Computed values

| compound | symmetry | case | theory | remark | result | lab value |
|---|---|---|---|---|---|---|
| FeCoNi | I4mm | - | DFT-PBEsol | - | stiffness matrix element C12 116.2 GPa; stiffness matrix element C13 164.1 GPa; stiffness matrix element C33 296.0 GPa; stiffness matrix element C44 121.4 GPa; largest single-site spin moment (m_max) 2.494 μ_B; Poisson's ratio from the Hill-averaged bulk and shear moduli 0.331 | FeCoNi (alloy, Fm-3m): Poisson's ratio 0.34 (isotropic average from single-crystal sound velocities) |
| antifluorite Ca2Si(111) surface | - | 12.4 Å slab | DFT-PBE | doubtful: it includes the strain energy of another functional's geometry | surface energy γ 0.5 J/m^2 | - |
| BaGa2As2(010) surface | P21/c | 9.9 Å slab | DFT-PBEsol | - | surface energy γ 0.8 J/m^2 | - |
| Bi3SbS2Te3Se | Cm | - | optB88-vdW | - | E_form -0.3 eV atom⁻¹ | - |
| alpha-SnO | P4/nmm | sheet, number of layers: 1 | DFT (LDA) | - | cleavage energy Ecl 0.5 J/m^2 | - |
| S-MgCuAl2 | - | - | DFT-PBEsol | - | a-axis length 3.959 Å; lattice parameter b 9.224 Å; cell parameter along the c axis 7.115 Å; crystal density 3.626 g cm⁻³; average nearest-neighbour interatomic distance 2.531 Å; closest atom–atom distance 2.497 Å | a = 4.012, b = 9.265, c = 7.124 Å (diffraction, on the paper's own axes) |
| Hf2S | P63/mmc | Br_{S}, 1 of 8 replaced | DFT-PBE | - | electronic density of states near the Fermi level (within about 0.4 eV) 0.504 states/eV per atom | - |
| Mg2ZnO3 | P-3m1 | Li_{Zn}, 1 of 4 replaced | DFT-PBE | - | theoretical maximum gap around the Fermi energy 3.555 eV; theoretical energy gap between occupied and unoccupied states 0.000 eV | - |
| Ge2Sb4SeTe7 | P1 | neutral Va_{Te} (site 5 of 7), 28-atom supercell | HSE06@PBE | doubtful | theoretical maximum gap around the Fermi energy 0.448 eV; theoretical energy gap between occupied and unoccupied states 0.448 eV | - |
| zinc-blende ZnS | F-43m | (110) surface, 9.5 Å film | DFT-PBEsol | - | ionisation energy 6.0 eV | ionisation energy 7.5 eV ((110) face, photoemission) |
| TiSiO4 | I-4m2 | - | PW91 | - | volume 10 A^3/atom | - |
| NiAs-type PtSn | P63/mmc | (10-10) surface, 10.7 Å film | DFT-r2SCAN | - | surface energy γ 1.0 J/m^2 | - |
| In4P3N | P-43m | - | PET-MAD-S 1.6 (machine-learned potential) | - | aggregate shear-wave velocity VS 2.396 km/s; ΘD (elastic) 282.2 K | - |
| Al2CS | R-3m | - | DFT-PBEsol | - | electronic density of states near the Fermi level (within about 0.4 eV) 0.052 states/eV per atom | - |
| In2SeS | - | sheet | HSEsol | - | theoretical maximum gap around the Fermi energy 2.291 eV; theoretical energy gap between occupied and unoccupied states 2.291 eV | - |
| K2PdBrCl3 | Amm2 | - | DFT-PBEsol | - | crystal density 2.978 g cm⁻³; average nearest-neighbour interatomic distance 2.575 Å; a-axis length 4.141 Å; lattice parameter b 10.24 Å; cell parameter along the c axis 9.751 Å; avg. NN distance (Cl) 2.298 Å | - |